formula, space group, system, functional, remark, theoretical band gap Eg [eV], expt.
Sr₂ZnPBi, "Cmc2₁, #36", under 4 GPa pressure, HSE06, -, 0.4, -
Ag2CuF4, Cmce, +1% biaxial strain in the (001) plane, RS-DDH, -, 3.5, -
AuWZr₂, "P4/mmm, #123", -, PBEsol, -, 0.0, -
SnCdO₂, "Pmm2, #25", under 16 GPa pressure, HISS, -, 0.0, -
ZnMgLi₂N₂, "R3m, #160", -, HSEsol, -, 2.6, -
AlAgBaF₆, "P312, #149", under 1.5 GPa pressure, HSE06, -, 5.1, -
ZrYSbO₆, "P312, #149", -, TASK, -, 4.8, -
Ga7AlTeSe7, P3m1, +0.5% uniaxial strain along [1-100], HSE06+D3, -, 1.5, -
Mo2IrAg2Pt3, Pmm2, -1% uniaxial strain along [001], r2SCAN, -, 0.0, -
Mo₂Hf₂C₃, "R-3m, #166", -, MVS, -, 0.0, -
silver(I) dicyanamide, "Pnma, #62", (100)-plane biaxial strain: +1.2%, HSE06, -, 4.8, -
orthorhombic AgCNS, -, -2% uniaxial strain parallel to [001], AM05, -, 2.6, "AgCNS (C2/c): band gap = 3.4 eV (powder, nanostructure, diffuse reflectance)"
silver(I) tricyanomethanide, "Ima2, #46", -, HSE06+D3(BJ), -, 4.7, -
Hf₅C₄P, "Immm, #71", -, HSE06, -, 0.0, -
Sn₂Pb₂SeS₃, "Cmmm, #65", -, optB88-vdW, -, 0.0, -
InPt₂Ti₂Sb, "I-42d, #122", -, HSE06, -, 1.3, -
CdSbO₂F, "P2₁/m, #11", -, r2SCAN+D3(BJ), -, 2.5, -
PdMn, "P4/mmm, #123", +3% biaxial (001) strain at constant perpendicular cell length, HSE06, not the ground state, 0.0, -
Co₂CuFeLa₄Ge₈, "Cm, #8", (001)-plane biaxial strain: -1.5%, HSE06, -, 0.0, -
Ni₂ZrHfSi₄, "P4mm, #99", under 2 GPa pressure, r2SCAN+SOC, -, 0.0, -
molybdic oxide, "Cmcm, #63", (100)-plane biaxial strain: -0.8%, HSE06, -, 1.1, unstrained MoO3 (Pnma): band gap = 2.9 eV (crystalline)
CsVI6, F-43m, -, PBEsol, -, 0.0, -
PtZr₂S₂Se₄, "P3m1, #156", -, LDA, doubtful: the gap is so narrow that the bands may be crossed or inverted, 0.1, -
IrPd₃, "P6₃/mmc, #194", constrained to the Pd₃Co lattice, PBEsol, -, 0.0, -
Zn₂Ag₂Sr₃P₄, "P-3m1, #164", -, LAK, -, 0.0, -
AlInNa₂Te₄, "I-4, #82", -, LDA+SOC, -, 1.3, -
MgCdTe2, Amm2, -, LAK, -, 1.8, -
Mo₂W₃Ta₃, "Cmm2, #35", -, PBEsol, -, 0.0, -
HfY₂O₅, "Cmcm, #63", (001)-plane biaxial strain: +2.4%, r2SCAN, -, 4.5, -
Ag2ZnSnSTe3, Cm, +1% biaxial strain in the (001) plane, WC, -, 0.0, -
Chevrel-phase Mo₃Te₄, -, -, HSE06, -, 0.0, "band gap = 0 eV (hR15, a metal, no gap)"
B₆As₅Sb, "Cm, #8", -, HSE06, -, 1.5, -